LiAg2Pb (space group Fm-3m); DFT (r2SCAN); volume: 19.6 Å³/atom
Li3La (space group Pm-3m); PET-OMat-S (machine-learned potential); volume: 27.0 Å³/atom
Co<sub>3</sub>PtS<sub>2</sub>Sn (space group R-3m), [0001] axis strained uniaxially by -1.6%; DFT-PBEsol; volume: 14.4 Å³/atom
ordered MoS<sub>0.5</sub>SeTe<sub>0.5</sub> (space group P3m1), -0.8% isotropic strain within the (0001) plane; MACE-MPA-0+D3(BJ) (machine-learned potential); volume: 20.3 Å³/atom
CLi (space group Immm), +2% isotropic strain within the (010) plane; DFT-PBE; volume: 12.4 Å³/atom; vs observed: unstrained CLi (Immm): volume = 11.99 Å³/atom (diffraction)
AgAlNi<sub>2</sub> (space group P3m1), -1.2% isotropic strain within the (10-10) plane; DFT-PBE; volume: 13.5 Å³/atom
Fe<sub>6</sub>MnPd (space group P4/mmm); DFT-PBEsol; volume: 11.6 Å³/atom
tetragonal BaTiO3 (space group P4mm), +2% biaxial strain in the (110) plane; MACE-MPA-0+D3(BJ) (machine-learned potential); volume: 13.4 Å³/atom; vs observed: unstrained BaTiO3 (P4mm): volume = 12.86 Å³/atom (diffraction)
NaZnHCl2 (space group Pmmm), at 10 GPa; DFT-PBEsol; volume: 14.3 Å³/atom
As<sub>3</sub>Cs<sub>5</sub>Sr<sub>2</sub> (space group I4/mmm), -0.75% isotropic strain within the (100) plane; DFT-PBEsol; volume: 39.9 Å³/atom
AgAu (space group Pm); EAM (force field); volume: 16.8 Å³/atom
ordered ZnS<sub>0.5</sub>Se<sub>0.5</sub> (space group Pmn2<sub>1</sub>), +0.8% isotropic strain within the (010) plane; vdW-DF-cx; volume: 21.8 Å³/atom
ordered Hf<sub>0.25</sub>Zr<sub>0.5</sub>Ti<sub>0.25</sub>O<sub>2</sub> (space group P-42m); MACE-MPA-0 (machine-learned potential); volume: 11.2 Å³/atom
ordered Sn<sub>0.25</sub>Ge<sub>0.75</sub> (space group P-4m2); PBEsol+SOC; volume: 25.9 Å³/atom
ordered InCl<sub>0.75</sub>Br<sub>0.25</sub> (space group P4/mmm), under 3 GPa pressure; PET-MAD-S 1.6 (machine-learned potential); volume: 26.2 Å³/atom
ZnIn2SiO6 (space group I4/m); MACE-MPA-0 (machine-learned potential); volume: 10.8 Å³/atom
TaPtSi (space group F-43m); WC; volume: 17.6 Å³/atom
F<sub>8</sub>Mg<sub>2</sub>V (space group I-42m); PBE+U; volume: 10.7 Å³/atom
MnGeO3 (space group R3c), -2.4% biaxial strain in the (0001) plane; rigid-ion Morse (force field); volume: 9.7 Å³/atom; vs observed: unstrained MnGeO3 (Pbca): volume = 12.20 Å³/atom (diffraction)
CuH<sub>2</sub>InO<sub>2</sub> (space group P-4m2); PBE+D3(BJ); volume: 10.9 Å³/atom
AuPd (space group R-3m), +1.2% isotropic strain within the (10-10) plane; PET-MAD-S 1.6 (machine-learned potential); volume: 16.4 Å³/atom
PdPtS2 (space group C2/m); DFT (LDA); volume: 16.5 Å³/atom
A-site-ordered perovskite Cu<sub>3</sub>O<sub>12</sub>Ru<sub>4</sub>Sr; vdW-DF-C09 (remark: doubtful); volume: 10.2 Å³/atom
ordered Sn<sub>0.125</sub>Si<sub>0.875</sub>C (space group Cm), +0.5% isotropic strain within the (001) plane; DFT-PBEsol; volume: 11.0 Å³/atom